Within r²SCAN, ReO3-type aluminium trifluoride (under biaxial strain of +2% in the (001) plane) (remark: doubtful) is found to have a hole conductivity effective mass (directional harmonic mean) of 2.343 m_0.
barium manganese trioxide (R3m, #160) (under biaxial strain of +4.5% in the (0001) plane) was studied in r²SCAN, where its net magnetization equals 0.20 μB/atom.
Within PBEsol, Ga3NAs2 (I-4m2, #119) is found to have an atomic volume of 18.3 A^3/atom.
Within r²SCAN, marcasite-type nickel diantimonide (under biaxial strain of +0.8% in the (010) plane) is found to have a distance from Sb to its farthest first-shell neighbor of 2.895 angstrom and an out-of-plane strain normal to (010) of -0.387 %.
Within PBE+rVV10L, CaCd2S3 (Cmmm) (remark: doubtful: it includes the strain energy of another functional's geometry) is found to have a ΔEf of -0.80 eV per atom.
ordered InGa0.5Al0.5S3 (P-6m2, #187) was studied in SevenNet-0+D3(BJ) (machine-learned potential), where its atomic volume equals 20.9 A^3/atom.
AgHV2O6 (R3) was studied in PBEsol, where its atomic volume equals 10.4 A^3/atom.
Experiment gives MgSiO3 (enstatite (orthorhombic), Pbca) a formation enthalpy of -3.2037 eV/atom (298.15 K). Within MACE-MPA-0+D3(BJ) (machine-learned potential), magnesium metasilicate (Ibam, #72) is found to have a ΔEf of -2.97 eV per atom.
ordered SnS1.25Se0.75 (R3m, #160) was studied in PBEsol (remark: doubtful), where its hole conductivity effective mass (directional harmonic mean) equals 1.885 m_0.
Within PBEsol, ordered CuAl0.5Ga0.5O2 (Imm2, #44) is found to have an electron effective mass m* of 0.55 m_0.
Within r²SCAN, ordered Cd0.25Zn0.75O (Pm, #6) (under biaxial strain of -3% in the (001) plane) is found to have an electron effective mass m* of 0.14 m_0.
Li2CoMn3O8 (R3m, #160) (biaxially strained by +1% in the (0001) plane, cell otherwise fixed) was studied in PBEsol+U, where its net magnetization equals 0.43 μB/atom.
MnSnCl6 (R3) (+3% biaxial strain in the (0001) plane) was studied in LDA, where its net magnetization equals 0.62 μB/atom.
Within PBE, CoCu5 (P4/mmm, #123) is found to have a net magnetization of 0.27 μB/atom.
Ta2Nb2CN3 (P4/mmm) (at 8 GPa) was studied in LDA, where its density of electronic states g(E) within roughly 0.2 eV on either side of the Fermi level equals 0.466 states/eV per atom.
Experiment gives NbSi2 (P6222) a volume of 14.60 Å³/atom (diffraction). niobium disilicide (Fm-3m, #225) was studied in PBE, where its atomic volume equals 18.5 A^3/atom.